Computed values

Experimentally, Sb2Se3 (Pnma) has a Debye temperature of 177.1 K (calorimetric, PPMS relaxation calorimetry). According to revPBE+D3, orthorhombic Sb$_{2}$Se$_{3}$ has a longitudinal sound velocity of 3.22 km s⁻¹, a transverse elastic wave velocity of 1.82 km s⁻¹ and a characteristic Debye temperature Θ of 203 K.
At the DFT-PBE level, SrIn$_{2}$As$_{2}$ in P6$_{3}$/mmc, #194 shows a bulk modulus B of 43 GPa.
At the MS2 level, TlInP2Se6 in P-1 shows an a-axis length of 6.512 Å, a unit-cell parameter b of 7.888 Å, a c-axis lattice parameter of 12.183 Å, a lattice angle α of 101.93 °, a crystallographic angle β of 93.61 ° and a lattice angle γ of 111.24 °.
As measured, ZrRu (Pm-3m) has a volume of 17.21 Å³/atom (diffraction). According to BEEF-vdW, B2 ZrRu in Pm-3m has an average volume per atom of 18 Å³ per atom.
At the r2SCAN+D3 level, Re$_{2}$P in Pnma, #62 shows a formation energy per atom of -0.4 eV atom⁻¹.
Experiment gives La2O3 (Ia-3) a volume of 18.62 Å³/atom (diffraction). At the B3LYP level, cubic La$_{2}$O$_{3}$ shows an average volume per atom of 19 Å³ per atom.
According to optB88-vdW, Be in P6$_{3}$/mmc, #194 (remark: without LO-TO splitting) has a top zone-centre optical mode of 680 cm⁻¹.
As measured, Li2Se (Fm-3m) has a = 6.017 Å (295 K). According to DFT-r2SCAN, antifluorite Li$_{2}$Se has an a-axis length of 5.986 Å.
Experiment gives ZrSnS3 (Pnma) a band gap of 1.16 eV (powder, optical measurement). According to B3LYP, ZrSnS$_{3}$ in Pnma, #62 (remark: it relaxed far from the starting structure) has a calculated E$_{gap}$ of 2.5 eV.
At the optB86b-vdW level, CdSiP$_{2}$ in I$\bar{4}$2d, #122 shows an average volume per atom of 21 Å³ per atom.
At the RPBE level, NaSmP$_{2}$S$_{6}$ in P2$_{1}$/c, #14 shows an a-axis length of 12.416 Å, a unit-cell parameter b of 7.510 Å, a c-axis lattice parameter of 11.353 Å and a crystallographic angle β of 110.61 °.
According to r2SCAN+D3, fcc PdH has a polycrystalline shear modulus G of 43.2 GPa, an isotropic Young's modulus of 121 GPa, an isotropic transverse contraction ratio of 0.397, an elastic constant C$_{11}$ of 226 GPa, an elastic constant C$_{12}$ of 182 GPa and an elastic constant C$_{13}$ of 182 GPa.